GFN1-xTB (tight binding) gives trigonal ordered ZrS0.5Se1.5 (space group P3m1) (remark: doubtful: it relaxed to a cell whose proportions differ from the given one's by over 8%) a lowest zone-centre optic mode frequency (negative when imaginary) of 18.61 cm⁻¹. DFT-PBE gives hexagonal InAgPCl (space group P-6m2) (at a pressure of 4 GPa) a volume per atom of 24.3 Å³/atom. DFT-PBEsol predicts that trigonal Co2Rh (space group P-3m1) has a density of electronic states g(E) within roughly 0.2 eV on either side of the Fermi level of 1.291 states/eV per atom, an average Fermi velocity of 3.062 10⁵ m/s, a spin polarization near the Fermi level of -38.05 % and a max. atomic spin moment m_s of 1.814 μB. MACE-MPA-0 (machine-learned potential) gives Mn3SeTe2 (space group P-3m1) a stiffness matrix element C44 of 30.76 GPa. r2SCAN+rVV10 predicts that hexagonal ordered In0.5Ga0.5S (space group P6_3mc) has a stiffness matrix element C13 of 11.37 GPa, a stiffness matrix element C33 of 37.42 GPa and a stiffness matrix element C44 of 10.21 GPa. DFT-PBEsol gives orthorhombic Ti2N2O (space group Cmc2_1) a volume per atom of 16.3 Å³/atom. DFT (LDA) gives Ni3Cu3Sn2 (space group Pmm2) a ΔE_f of -0.13 eV/atom. DFT-HSE06 predicts that rhombohedral SnPb6S7 (space group R-3) has a calculated bandgap of 0.54 eV. In the lab, unstrained SnO (P4/nmm) shows a volume of 17.48 Å³/atom (diffraction). r2SCAN+rVV10 gives α-tin monoxide (+0.5% equibiaxial strain in (001)) a volume per atom of 17.3 Å³/atom. PET-OMat-S (machine-learned potential) predicts that monoclinic ordered In0.4Ga0.2Al0.4P (space group Cm) (-3% equibiaxial strain in (010)) has a ΔE vs. the undeformed cell of 18.95 meV/atom and a mean in-plane stress (negative in compression) of -4.526 GPa. DFT-PBE gives trigonal Cd2MgO3 (space group P-3m1) (-1% equibiaxial strain in (0001)) a ΔE vs. the undeformed cell of 1.925 meV/atom and a mean in-plane stress (negative in compression) of -2.338 GPa. Experiment gives unstrained AlN (P63mc) a band gap of 6.1 eV (direct). PBE+SOC gives wurtzite aluminum nitride (with the lattice vectors of WN) a calculated smallest direct gap of 1.368 eV. DFT-PBE predicts that rhombohedral Li2SbNbO6 (space group R-3) (+0.75% [0001] uniaxial strain) has a ΔE vs. the undeformed cell of 0.335 meV/atom and a uniaxial tensile stress (negative in compression) of 1.263 GPa. DFT-PBE predicts that orthorhombic CuSrOS (space group Pmmm) has a ΔE_f of -1.19 eV/atom. DFT-r2SCAN gives rhombohedral CaSrNCl (space group R3m) (+2.4% equibiaxial strain in (0001)) a relative permittivity ε_r (electronic contribution, averaged over directions) of 4.268. DFT-PBE predicts that rhombohedral HfSiC2 (space group R3m) (at a pressure of 6 GPa) has a volume per atom of 12.9 Å³/atom.